First-principles data

PBEsol gives cubic Co2 Yb1 (Fd-3m) (biaxial ε_∥ = +1%, (001) plane) a V/N of 14.4 Å³ per atom. When unstrained Co2 Yb1 (Fd-3m) is measured, the volume is 15.04 Å³/atom (diffraction).
r2SCAN predicts that CsTlIn2I4 (P2/m) (-0.5% uniaxial strain along [010]) has a V/N of 46.8 Å³ per atom.
PBEsol gives rhombohedral Ga2 Mg1 O6 Sn1 (R3) (remark: without LO-TO splitting) a top zone-centre optical mode of 649 1/cm.
PBEsol gives monoclinic Ru1 Ta1 W2 (C2/m) a ν_VRH of 0.312, a polycrystalline P-wave velocity of 5.159 km/s, a transverse elastic wave velocity in the polycrystal of 2.696 km/s and an elastic Debye temperature θ_D of 359.7 K.
r2SCAN gives orthorhombic Ba1 Ge2 Pt1 Sb1 (Fmm2) a lattice constant a of 6.725 angstrom, a cell parameter along the b axis of 6.734 angstrom, a cell parameter along the c axis of 10.46 angstrom, a density of 8.403 g/cm³, a nearest-neighbor distance averaged over all atoms of 2.774 angstrom and a mean nearest-neighbour (NN) distance of antimony for a coordination number of 5 of 2.842 angstrom.
PET-MAD-S 1.6 (machine-learned potential) predicts that orthorhombic Hf1 Nb8 Ti1 (Cmmm) (biaxial ε_∥ = +3%, (010) plane) (remark: without LO-TO splitting) has a top zone-centre optical mode of 211 1/cm.
r2SCAN gives tetragonal As1 Bi2 In4 P1 (P-42m) (at the lattice parameters of In4PAsSb2) a DOS within ~0.2 eV of E_F of 0.021 states/eV per atom.
HSE06 gives trigonal Cr6 S1 (P-31m) a DOS within ~0.2 eV of E_F of 0.394 states/eV per atom, a shear modulus (VRH average) of 46.76 GPa, a VRH Young's modulus of 131.7 GPa, a single-crystal elastic constant C11 of 312.6 GPa, a single-crystal elastic constant C12 of 222.9 GPa and a single-crystal elastic constant C13 of 199.5 GPa.